DFT results

SevenNet-0 (machine-learned potential) gives a neutral selenium vacancy defect (5-fold site) in Ca6ZrSe8 (#225) (30-atom supercell, referenced to the pure elements) a defect formation energy of 2.81 eV. HISS predicts that phosphorus at the sulfur position (site 2 of 3) in InGaS3 (#169) (1 in every 18 substituted) has a calculated widest gap near the Fermi level of 2.070 eV, a calculated gap between filled and empty levels of 2.070 eV, a net spin moment of the cell of 1 μB and a largest spin moment on one atom of 0.462 μB. Measurements on undoped InGaS3 (P61) find a band gap of 2.73 eV (imaging spectroscopic ellipsometry).